formula	space group	case	method	remark	result	experimental value
Sb2S2Se	Immm, #71	-	HSE06	doubtful	strong-absorption edge at α = 10 × 10⁴ cm⁻¹ 0.866 eV; spectral reflectance at 589 nm 53.46 %; n at 589 nm 5.013; absorption index k at 589 nm 2.632; n at 193 nm 0.917; absorption index k at 193 nm 1.526	-
LiGa2PSe2	I-4m2, #119	-	HSE06	-	computed minimum direct band gap 2.355 eV; median ħω of optical transitions 6.067 eV	-
Ca2MnO3	Immm, #71	uniaxial strain ∥ [010]: +1.2%	PBEsol	-	net spin moment 0.00 μB/atom	-
Ga5Al2P4Sb3	R3m, #160	-	PBEsol	-	atomic volume 23.8 Å³ per atom	-
C5H16N2O10P2	P-1	-	HSE06+D3(BJ)	-	computed minimum direct band gap 5.760 eV	-
La4Y2Ge3Se3	C2/m, #12	-	PBEsol	-	atomic volume 27.1 Å³ per atom	-
Ga3NAs2	P3m1, #156	-	PET-MAD-S 1.6 (machine-learned potential)	-	atomic volume 18.8 Å³ per atom	-
Ti3TaAl2N2	P-3m1, #164	uniaxial strain ∥ [11-20]: -1.5%	PET-MAD-S 1.6 (machine-learned potential)	-	atomic volume 13.2 Å³ per atom	-
Ge2N2O	Cmc2_1, #36	uniaxial strain ∥ [010]: -1%	PET-OMat-S (machine-learned potential)	-	atomic volume 14.1 Å³ per atom	unstrained Ge2N2O (Cmc21): volume 13.68 Å³/atom (diffraction)
HfAu4Ag	C2/m	-	PBEsol	-	E_f -0.31 eV per atom	-
Lu3NiGa2Zn3	P-62m, #189	-	r2SCAN	-	density of states N(E) averaged over approximately EF ± 0.2 eV 0.586 states/eV per atom	-
CrGaBr2F	P4/mmm	spins alternating (110) planes	TASK	-	largest atomic spin magnetic moment 3.795 μB	-
Ca2CPNIBr	Pm, #6	-	vdW-DF-C09	doubtful: it includes the strain energy of another functional's geometry	E_f -1.31 eV per atom	-
Si5Ge6C	Pm, #6	-	LDA	doubtful: it includes the strain energy of another functional's geometry	E_f 0.19 eV per atom	-
Fe5PtPdNi	Immm	-	GAM	doubtful: it includes the strain energy of another functional's geometry	E_f -0.02 eV per atom	-
Sr2MgGeN	P2_1/m, #11	-	HSE12s	-	computed E_gap 0.00 eV	-